{"compound": "tetragonal Zr₄RhGa", "space_group": "I422, no. 97", "method": "r²SCAN", "volume [Å³ per atom]": 19.9}
{"compound": "orthorhombic PrRe₄Si₂", "space_group": "Cmmm, no. 65", "method": "GGA-PBEsol", "volume [Å³ per atom]": 16.8}
{"compound": "tetragonal Sr₂SbH", "space_group": "P4/mmm, no. 123", "method": "r²SCAN+rVV10", "volume [Å³ per atom]": 29.8}
{"compound": "orthorhombic ZnAlON", "space_group": "Pmc2₁, no. 26", "method": "r²SCAN", "volume [Å³ per atom]": 11.0}
{"compound": "monoclinic antimony tritelluride", "space_group": "C2/m, no. 12", "observed": "Sb2Te3 (R-3m): volume = 31.24 Å³/atom (diffraction)", "method": "r²SCAN+D4", "volume [Å³ per atom]": 33.8}
{"compound": "tetragonal SrNi₄Cu₈", "space_group": "I4/mmm, no. 139", "method": "r²SCAN", "volume [Å³ per atom]": 12.9}
{"compound": "Ga2SnTe", "space_group": "I-42d", "method": "HSE06+D3", "volume [Å³ per atom]": 28.7}
{"compound": "Cu2AlBS4", "space_group": "I-4", "method": "r²SCAN+rVV10", "volume [Å³ per atom]": 16.0}
{"compound": "GeS2", "space_group": "R-3m", "observed": "GeS2 (I-42d): volume = 22.88 Å³/atom (diffraction)", "method": "r²SCAN+rVV10", "volume [Å³ per atom]": 19.8}
{"compound": "monoclinic ordered SnTe₀.₂₅S₀.₇₅", "space_group": "Pm, no. 6", "method": "r²SCAN+rVV10", "volume [Å³ per atom]": 26.8}
{"compound": "monoclinic Nd₄Cu₂O₇", "space_group": "C2/m, no. 12", "method": "r²SCAN+U", "volume [Å³ per atom]": 14.8}
{"compound": "tetragonal Ga₂TeSe₂", "space_group": "I4₁md, no. 109", "observed": "volume = 28.26 Å³/atom (diffraction)", "method": "rev-vdW-DF2", "volume [Å³ per atom]": 28.8}
{"compound": "orthorhombic Sc₅Sb₄Te", "space_group": "Immm, no. 71", "method": "r²SCAN", "volume [Å³ per atom]": 25.4}
{"compound": "cubic Ca₁₂Be₁₇O₂₉", "space_group": "F4̄3m, no. 216", "observed": "volume = 11.89 Å³/atom (diffraction)", "method": "r²SCAN", "volume [Å³ per atom]": 11.8}
{"compound": "tetragonal SrAg₂GeS₄", "space_group": "I4̄2m, no. 121", "method": "r²SCAN", "volume [Å³ per atom]": 22.5}
{"compound": "rhombohedral InAlO₃", "space_group": "R3̄, no. 148", "method": "r²SCAN", "volume [Å³ per atom]": 10.5}
{"compound": "cubic ordered In₀.₇₅Ga₀.₂₅Sb", "space_group": "P4̄3m, no. 215", "method": "r²SCAN+rVV10", "volume [Å³ per atom]": 33.0}
{"compound": "orthorhombic AgSn₂Te₃", "space_group": "Immm, no. 71", "method": "r²SCAN+rVV10", "volume [Å³ per atom]": 28.6}
{"compound": "triclinic TaBr₄Cl", "space_group": "P1̄, no. 2", "method": "r²SCAN", "volume [Å³ per atom]": 32.8}
{"compound": "orthorhombic Si₂Se", "space_group": "Cmcm, no. 63", "method": "r²SCAN+D4", "volume [Å³ per atom]": 22.9}
{"compound": "monoclinic Sr₂PdCu", "space_group": "P2₁/m, no. 11", "method": "r²SCAN", "volume [Å³ per atom]": 27.7}
{"compound": "monoclinic Ti₂NbC", "space_group": "C2/m, no. 12", "method": "r²SCAN", "volume [Å³ per atom]": 14.3}
{"compound": "Nb3SeS3", "space_group": "P21/m", "method": "r²SCAN+rVV10", "volume [Å³ per atom]": 19.7}
{"compound": "Ba3FeTa2O9", "space_group": "P-3m1", "method": "r²SCAN", "volume [Å³ per atom]": 13.8}